Within GFN1-xTB (tight binding), tetragonal CSi₆Sn (P4̄2m, No. 111) is found to have a theoretical energy band gap of 0.00 eV. In experiments on Si0.5Ge0.5 (diamond-type random alloy, Fd-3m), the highest zone-centre phonon is 490 cm⁻¹ (film, 300 K, Raman scattering). SiGe (P-6m2) (+1.6% biaxial strain in the (0001) plane, other dimensions held) was studied in DFT-r2SCAN (remark: without LO-TO splitting), where its highest optical phonon frequency at Γ equals 462 cm-1. Within DFT-PBEsol, monoclinic O₂Zr (under +1.2% shear between [010] and [001]) (remark: doubtful: the differences between the cells may be largely numerical noise or rounding) is found to have a hole eff. mass (directional harmonic avg.) of 2.381 m_e. When unstrained CrGeTe3 (trigonal, R-3) is measured, the density is 6.091 g/cm³ (293 K, calculated from X-ray cell). When unstrained CrGeTe3 (trigonal R-3 layered) is measured, a = 6.827, c = 20.562 Å (single crystal, hexagonal setting, literature diffraction). rhombohedral CrGeTe₃ (R3̄, No. 148) (under biaxial strain of +2% in the (0001) plane) was studied in PBE+D3(BJ), where its unit cell dimension a equals 6.956 angstrom, its c-axis length equals 19.24 angstrom, its ρ equals 6.271 g/cm^3, its ⟨d_NN⟩ equals 2.607 angstrom, its smallest first-neighbour distance of tellurium equals 2.626 angstrom and its longest Te–X distance (X = first-shell neighbor) equals 2.755 angstrom. Within DFT (LDA), monoclinic CoCuNi₂ (C2/m, No. 12) (under biaxial strain of -1% in the (001) plane) is found to have a DOS near E_F (about ±0.2 eV) of 1.091 states/eV per atom, an average Fermi velocity of 2.528 10⁵ m/s, a spin polarization near the Fermi level of -67.46 % and a largest on-site spin moment of 1.559 Bohr magnetons. Within PET-MAD-S 1.6 (machine-learned potential), NbTi3Si2Ge2 (Pmmm) (remark: without LO-TO splitting) is found to have a highest optical phonon frequency at Γ of 374 cm-1. orthorhombic HfO₈TiZr₂ (Cmm2, No. 35) (under biaxial strain of -4.5% in the (001) plane) was studied in DFT-PBEsol, where its V/N equals 11.3 A^3/atom. Experiment gives CW (hexagonal, P-6m2) a formation enthalpy of -41 kJ/mol. hexagonal CW (P6₃mc, No. 186) was studied in DFT-PBEsol, where its heat of formation equals 0.48 eV per atom. Within optB88-vdW, MoReS4 (P-6m2) (at 2 GPa) is found to have a DOS near E_F (about ±0.2 eV) of 0.632 states/eV per atom. orthorhombic AlAs₂GaIn₂P₂ (Pmm2, No. 25) (under +3% shear between [100] and [010]) was studied in DFT (LDA), where its hole eff. mass (directional harmonic avg.) equals 0.130 m_e, its strain energy per atom equals 1.671 meV atom⁻¹ and its stress in shear equals 0.761 GPa. rhombohedral AsCd₂I (R3̄m, No. 166) (under biaxial strain of -1% in the (101̄0) plane) was studied in DFT-PBEsol, where its ε_zz (z normal to the (101̄0) plane) equals 0.986 %. Within EAM (force field), monoclinic Co₆NiPd (Pm, No. 6) (under biaxial strain of -1.5% in the (001) plane) is found to have a V/N of 11.5 A^3/atom. Experimentally, N2SZr2 (P63/mmc) has an optical gap of 2.9 eV (film, nanostructure, 99 nm, ellipsometry). Within DFT-r2SCAN, hexagonal N₂SZr₂ (P6₃/mmc, No. 194) (+3% strain along the [11̄00] axis, no transverse cell relaxation) is found to have a theoretical energy band gap of 0.92 eV. tetragonal Cd₂SSe (P4/mmm, No. 123) was studied in DFT-PBEsol, where its lowest optical phonon frequency at Γ (imaginary shown as negative) equals 38.85 cm-1. Within TPSS, tetragonal GaN₂Sc (P4/mmm, No. 123) is found to have a theoretical energy band gap of 0.00 eV. Within PET-OMat-S (machine-learned potential), CuPt-ordered AsGa₂P is found to have an elastic stiffness coefficient c44 of 37.96 GPa, a Poisson's ratio ν_H in the Hill approximation of 0.234, an empirical Vickers hardness estimate of 6.428 GPa, a longitudinal wave speed c_L in a polycrystal of 5.178 km/s, a polycrystalline transverse sound velocity of 3.053 km/s and a Debye temperature from elastic constants of 357.8 K. rhombohedral O₈SiSn₂W (R3m, No. 160) (at 0.5 GPa) was studied in PET-MAD-S 1.6 (machine-learned potential), where its V/N equals 26.0 A^3/atom. orthorhombic Ag₃Au₃Sn₂ (Pmm2, No. 25) (at 10 GPa) was studied in DFT (LDA), where its DOS near E_F (about ±0.2 eV) equals 0.302 states/eV per atom. When O4PV (Cmcm) is measured, the ordered moment is 0.8 μB (for V, at 2 K, by neutron diffraction, on a powder). Within PW91, CrVO4-type O₄PV (remark: not the ground state) is found to have a largest on-site spin moment of 1.910 Bohr magnetons. Within DFT-PBE, cubic CdCl₃K (Pm3̄m, No. 221) (remark: without LO-TO splitting) is found to have a highest optical phonon frequency at Γ of 233 cm-1. Within r2SCAN+D3(BJ), GeBr4 (P21/c) (+4.5% biaxial strain in the (001) plane, other dimensions held) is found to have a strain energy per atom of 5.117 meV atom⁻¹ and a direction-averaged in-plane stress σ_ip (positive for tension) of 0.505 GPa. Within DFT-r2SCAN, monoclinic C₇Si₅ (Cm, No. 8) is found to have a V/N of 9.8 A^3/atom. Sr2HfZrO6 (Amm2) was studied in MACE-MPA-0+D3(BJ) (machine-learned potential) (remark: without LO-TO splitting), where its highest optical phonon frequency at Γ equals 804 cm-1. rhombohedral O₃ZnZr (R3c, No. 161) was studied in DFT-PBE, where its ρ equals 5.686 g/cm^3, its ⟨d_NN⟩ equals 2.027 angstrom, its unit cell dimension a equals 5.340 angstrom and its c-axis length equals 14.52 angstrom. Within PET-OMAD-S (machine-learned potential), tetragonal O₂Si (I4̄, No. 82) (under biaxial strain of -1.5% in the (110) plane) is found to have a strain energy per atom of 1.306 meV atom⁻¹ and a direction-averaged in-plane stress σ_ip (positive for tension) of -0.853 GPa. Within DFT (LDA), K2Pb2Si2O7 (P-3) (remark: doubtful: it includes the strain energy of another functional's geometry) is found to have a heat of formation of -2.35 eV per atom. Within PBEsol+SOC, orthorhombic AsGa₃P₂ (Imm2, No. 44) ([001] axis strained uniaxially by +2.4%) is found to have a hole eff. mass (directional harmonic avg.) of 0.132 m_e. Within DFT-PBE, hexagonal Lu₂O₃ ([0001] axis strained uniaxially by -0.8%) is found to have a strain energy per atom of 0.424 meV atom⁻¹ and a uniaxial stress σ (positive in tension) of -1.146 GPa. Within revPBE, tetragonal Al₂BaHfO₆ (P4/mmm, No. 123) is found to have a CBM effective mass of 0.55 m_e. Within optB88-vdW, a 2D slab of Mo₂STe₃ (+1.2% in-plane biaxial strain) (remark: doubtful) is found to have an ionization energy of 4.82 eV. Within DFT-r2SCAN, hexagonal In₂LaO₆Sc (P6̄m2, No. 187) is found to have an elastic stiffness coefficient c13 of 77.56 GPa, an elastic stiffness coefficient c33 of 193.7 GPa, an elastic stiffness coefficient c44 of 33.38 GPa and a Poisson's ratio ν_H in the Hill approximation of 0.426. LaBi2FeO6 (R3) was studied in DFT-r2SCAN, where its largest on-site spin moment equals 4.074 Bohr magnetons.